{"formula": "rhombohedral Ga₃AlO₆", "sg": "No. 148", "xc": "r²SCAN with the gap of HSE06, with independent particles", "k_film(193 nm)": 0.18, "n (film, λ = 193 nm)": 2.18}
{"formula": "monoclinic LaMg₃Ir", "sg": "No. 11", "case": "(10-1) surface", "xc": "r²SCAN", "surface formation energy [J m⁻²]": 0.8}
{"formula": "orthorhombic HgCl₂", "sg": "No. 62", "observed": "band gap 4.4 eV", "xc": "HSE06", "computed energy gap [eV]": 4.1}
{"formula": "monoclinic Y₂WO₆", "xc": "HSE06", "net magnetization [Bohr magnetons per atom]": 0.0}
{"formula": "orthorhombic Zn₂TaN₃", "sg": "No. 36", "observed": "Zn2TaN3 (alloy, P63mc): band gap 2.4 eV (film, UV-Vis absorption)", "xc": "HSE06", "computed energy gap [eV]": 3.5}
{"formula": "Gd4AsSe3", "sg": "I4/mmm", "xc": "r²SCAN", "ρ [g/cm^3]": 7.84, "formation energy ΔE_cp relative to the most competing phases [meV/atom]": 1, "energy of cohesion [eV atom⁻¹]": 5.32, "N(E_F) [per eV per atom]": 0.47}
{"formula": "monoclinic GaVO₄", "sg": "No. 13", "xc": "r²SCAN", "formation energy [eV atom⁻¹]": -2.3}
{"formula": "orthorhombic HfS₂", "sg": "No. 62", "xc": "r²SCAN", "Debye average elastic wave velocity (v_m) [km s⁻¹]": 2.21, "maximum sound velocity over all directions [km s⁻¹]": 5.59, "slowest speed of sound in any crystal direction [km s⁻¹]": 1.04, "acoustic impedance Z (polycrystal) [MRayl]": 33.0, "minimum lattice thermal conductivity at 300 K (Cahill model) [W/mK]": 0.65}
{"formula": "tetragonal GaSn₂Sb", "sg": "No. 122", "xc": "r²SCAN+rVV10", "modulus of rigidity [GPa]": 27, "Young's modulus E [GPa]": 68}
{"formula": "ZnTi2VN2", "sg": "P63/mmc", "xc": "GGA-PBEsol", "formation energy [eV atom⁻¹]": -1.2}
{"formula": "rhombohedral YHfZr₂N₄", "sg": "No. 160", "xc": "a learned potential, Reuss's bound at 300 K, on a structure that the potential relaxed and DFT didn't", "K_R (300 K, MLIP) [GPa]": 240.8}
{"formula": "monoclinic MnVSbO₆", "sg": "No. 14", "xc": "r²SCAN+U", "formation energy [eV atom⁻¹]": -2.0}
{"formula": "Ag3AsS4", "sg": "Pmn21", "xc": "HSE06+D3", "net magnetization [Bohr magnetons per atom]": 0.0}
{"formula": "Ba3Nb16O23", "sg": "Cmmm", "case": "(010) surface", "xc": "r²SCAN", "surface formation energy [J m⁻²]": 0.8}
{"formula": "InV3O8", "sg": "P1", "xc": "HSE06", "thermal-conductivity-weighted median phonon mean free path at 300 K from HSE06 BTE calculations [nm]": 21.7, "Γ_4ph/Γ_total of heat-carrying modes (300 K, BTE, HSE06) [%]": 6.8, "HSE06 lattice thermal conductivity for 50 nm grains normalized to the bulk value at 300 K [%]": 66.8}
{"formula": "orthorhombic Cu₂Se₃", "sg": "No. 43", "xc": "B3LYP", "volume per atom [Å^3/atom]": 25}
{"formula": "tetragonal W₂B", "sg": "No. 140", "observed": "volume 12.26 Å³/atom (diffraction)", "xc": "r²SCAN", "volume per atom [Å^3/atom]": 12}
{"formula": "Hf4NbC4", "sg": "I4/m", "xc": "r²SCAN", "volume per atom [Å^3/atom]": 14}
{"formula": "orthorhombic Nb₄Cr₂Si₅", "sg": "No. 72", "xc": "GGA-PBEsol", "net magnetization [Bohr magnetons per atom]": 0.0}
{"formula": "rhombohedral LiVO₃", "sg": "No. 161", "xc": "r²SCAN", "volume per atom [Å^3/atom]": 9}
{"formula": "rhombohedral VFe₆Ge", "sg": "No. 160", "xc": "r²SCAN", "maximum local magnetic moment [Bohr magnetons]": 2.85, "magnetic polarization J [T]": 1.65, "magnitude of the spin polarisation P at the Fermi energy [%]": 38}
{"formula": "orthorhombic Cd₂ZnSe₃", "sg": "No. 44", "xc": "r²SCAN+rVV10", "ρ [g/cm^3]": 5.56, "formation energy ΔE_cp relative to the most competing phases [meV/atom]": 8, "energy of cohesion [eV atom⁻¹]": 2.83}
{"formula": "tetragonal Cr₃MnAl₂", "sg": "No. 99", "xc": "r²SCAN", "ρ [g/cm^3]": 5.37, "energy of cohesion [eV atom⁻¹]": 3.63, "N(E_F) [per eV per atom]": 0.44}
{"formula": "rhombohedral YAl₃B₄O₁₂", "sg": "No. 155", "case": "temperature: 300", "xc": "PET-MAD, anharmonic (SCPH), static frequency at 300 K, on a structure that the potential relaxed and DFT didn't", "static frequency of the lowest Γ-point optical phonon at 300 K from SCPH with a machine-learned potential [cm^-1]": 81}